First-principles data

Ca4 Cu5 Ge3 (space group Cm) | r2SCAN meta-GGA | cell volume per atom 18.8 A^3/atom
Tl2Cd3Cl8 (space group C2/m) | r²SCAN+rVV10 | cell volume per atom 29.2 A^3/atom
Hf3 P4 Ti1 (space group P3m1) | r2SCAN meta-GGA | cell volume per atom 17.4 A^3/atom
Cu1 Pu1 S3 Tl1 (space group Cmcm) | r2SCAN meta-GGA | cell volume per atom 23.9 A^3/atom
Al1 Ca1 Si2 Sr2 (space group Ibam) | r2SCAN meta-GGA | cell volume per atom 28.5 A^3/atom
Au2SbTe (space group R3m) | r2SCAN meta-GGA | cell volume per atom 23.9 A^3/atom
Pt5 V4 W1 (space group P4/mmm) | r2SCAN meta-GGA | cell volume per atom 14.5 A^3/atom
Ag2 Al3 Y3 (space group Cmcm) | r2SCAN meta-GGA | cell volume per atom 22.4 A^3/atom
Ce6 Co1 Pu1 Sn2 (space group Fm-3m) | r2SCAN meta-GGA | cell volume per atom 26.2 A^3/atom
Ir6 Mg1 Ru1 (space group P4/mmm) | r2SCAN meta-GGA | cell volume per atom 14.2 A^3/atom
Ga1 Na3 O8 P2 (space group P-1) | r2SCAN meta-GGA | cell volume per atom 12.1 A^3/atom [measured: volume 12.20 Å³/atom (293 K, diffraction)]
BaGa12O19 (space group P63mc) | r2SCAN meta-GGA | cell volume per atom 10.5 A^3/atom
Br6 Cu1 Ni2 (space group P-1) | r²SCAN+U+rVV10 | cell volume per atom 24.0 A^3/atom
Zr2NiPdCu2In2 (space group P-4m2) | r2SCAN meta-GGA | cell volume per atom 16.4 A^3/atom
Ge4 Mn1 Ru1 (space group I4/mcm) | r2SCAN meta-GGA | cell volume per atom 16.1 A^3/atom
Cs3 Mo1 O8 Re1 (space group R3m) | r2SCAN meta-GGA | cell volume per atom 21.6 A^3/atom
In4GeSe4 (space group Pa-3) | r²SCAN+rVV10 | cell volume per atom 27.6 A^3/atom
Au1 Ca1 La1 Rh1 (space group Amm2) | r2SCAN meta-GGA | cell volume per atom 24.4 A^3/atom
As1 Cd2 Sb3 Sn2 (space group C2) | r²SCAN+rVV10 | cell volume per atom 32.7 A^3/atom
Al1 Mn8 Ti3 (space group P3m1) | r2SCAN meta-GGA | cell volume per atom 14.0 A^3/atom
Ga2 La1 Zr2 (space group I4/mmm) | r2SCAN meta-GGA | cell volume per atom 24.0 A^3/atom
C4 Hf5 Ta1 (space group C2/m) | r2SCAN meta-GGA | cell volume per atom 14.4 A^3/atom
Rb6AlSb3 (space group P21/m) | r²SCAN+rVV10 | cell volume per atom 39.7 A^3/atom [measured: volume 40.44 Å³/atom (diffraction)]
Ge2 Na4 Se6 Yb1 (space group C2) | r2SCAN meta-GGA | cell volume per atom 25.0 A^3/atom
C₃₆H₃₆N₂O₃Zn (space group C2) | r²SCAN+rVV10 | cell volume per atom 9.4 A^3/atom
Ca1 Ir1 Y1 (space group F-43m) | r2SCAN meta-GGA | cell volume per atom 26.0 A^3/atom
Cu1 Ge3 La2 Rh2 (space group Amm2) | r2SCAN meta-GGA | cell volume per atom 19.8 A^3/atom
Ac1 Ge2 Mn1 Os1 (space group I-4m2) | r2SCAN meta-GGA | cell volume per atom 20.0 A^3/atom
B4 Rh6 Sc1 Sr1 (space group Pmmm) | r2SCAN meta-GGA | cell volume per atom 13.0 A^3/atom
HfTi2O (space group Cmmm) | r2SCAN meta-GGA | cell volume per atom 14.5 A^3/atom
SrGe2P2 (space group P42mc) | r2SCAN meta-GGA | cell volume per atom 23.6 A^3/atom
Co3 Ge2 Sn1 (space group P6/mmm) | r2SCAN meta-GGA | cell volume per atom 14.3 A^3/atom